Calculated properties

orthorhombic TiNiSi [Pnma], (010) surface, 7.3 Å film | DFT (LDA) | computed band gap: 0.00 eV
Mg3SSe2 [No. 156], (11-20) facet, 4.2-Å-thick slab | HSE06@PBE | computed band gap: 4.07 eV
Ga4In3AlO12 [No. 164] | HSE06@PBE | computed band gap: 3.13 eV
AlGaInP3 [No. 156] | PBE+D3 | computed band gap: 1.18 eV
ZnMg4O5, (100)-oriented slab, parent-cubic {211} orientation, thickness of about 9 Å, with replacement of the outermost magnesium by copper | DFT (PBEsol) | computed band gap: 0.00 eV
AgCu2Cl3 [I-4m2], (100) surface, 5.7 Å film | DFT (PBEsol) | computed band gap: 1.11 eV
TaKS3 [No. 160] | HSE06@PBE | computed band gap: 1.05 eV
beta-Si3N4, (0001) facet, 5.8-Å-thick slab | vdW-DF-cx | computed band gap: 2.28 eV [experimental value: bulk Si3N4 (amorphous): band gap = 5.0 eV (298 K)]
ReAg2Cl6 [R-3] | DFT (r2SCAN) | computed band gap: 1.35 eV
SnSb2Se2Te2 [No. 8] | optB88-vdW (remark: doubtful: the gap is so narrow that the bands may be crossed or inverted) | computed band gap: 0.04 eV
B20 RuGe [P213], (001) surface, 9.7 Å film | HSE03 | computed band gap: 0.00 eV [experimental value: bulk RuGe (B20 cubic, P213): band gap = 0.15 eV (ceramic, electrical resistivity)]
wurtzite AlP, (10-10) facet, 6.7-Å-thick slab | PBE0@PBE | computed band gap: 3.28 eV [experimental value: bulk AlP (zincblende, F-43m): band gap = 2.49 eV (0 K, indirect)]